Simulation summary

Calculations on monoclinic lead sesquioxide (Pb2O3) in P21/c (at 12 gigapascals) with GGA-PBEsol (remark: doubtful) yield a low-frequency dielectric constant of 27.6. Experimentally, Pb2O3 (P21/c) at ambient pressure has a static permittivity of 15 (powder, 300 K, dielectric measurement).
With r²SCAN, we obtain for orthorhombic SnZn4Se5 in Imm2 (+1% (001) biaxial strain, out-of-plane dimension fixed) a low-frequency dielectric constant of 12.1.
Calculations on trigonal Ba3Se2Te in P-3m1 with GGA-PBEsol yield a low-frequency dielectric constant of 13.6.
Calculations on rhombohedral Ba2CuO2F in R-3m with r2SCAN+D3(BJ)-ATM yield a low-frequency dielectric constant of 11.0.